{"compound": "Ir4Sn3Pb5", "space_group": "P-43m, cubic", "method": "HSE06", "calculated band gap [eV]": 0.0}
{"compound": "In3Se2", "space_group": "C2/m, monoclinic", "method": "HSE06", "calculated band gap [eV]": 0.0}
{"compound": "Ti2PtAu", "space_group": "P4/mmm, tetragonal", "method": "HISS", "calculated band gap [eV]": 0.0}
{"compound": "Sc2SbTe", "space_group": "R3m, rhombohedral", "method": "HSE06", "calculated band gap [eV]": 0.0}
{"compound": "zinc titanium nitride", "space_group": "I-42d, tetragonal", "system": "[001]–[100] shear strain: +2.25%", "method": "HSE06", "calculated band gap [eV]": 2.7}
{"compound": "Al4AsSb3", "space_group": "R3m, rhombohedral", "method": "r2SCAN", "calculated band gap [eV]": 0.8}
{"compound": "BaWF6", "space_group": "Fm-3m, cubic", "system": "+2% strain along the [001] axis, no transverse cell relaxation", "method": "PBEsol", "calculated band gap [eV]": 0.0}
{"compound": "KInSe2", "space_group": "P-3m1, trigonal", "measured": "KInSe2 (C2/c): band gap = 2.71 eV (film, UV/visible spectroscopy)", "method": "DD-r2SCANH", "calculated band gap [eV]": 2.5}
{"compound": "Zr2N2Se", "space_group": "P63/mmc", "system": "+0.5% biaxial strain in the (0001) plane", "method": "HSE06", "calculated band gap [eV]": 1.1}
{"compound": "B2PN", "space_group": "R3m, rhombohedral", "method": "PBE0", "calculated band gap [eV]": 1.9}
{"compound": "Ge2Si3C2", "space_group": "R3m, rhombohedral", "system": "at p = 2 GPa", "method": "optB86b-vdW", "calculated band gap [eV]": 0.0}
{"compound": "ZrSnS3Se", "space_group": "P3m1, trigonal", "method": "HSE06", "calculated band gap [eV]": 1.4}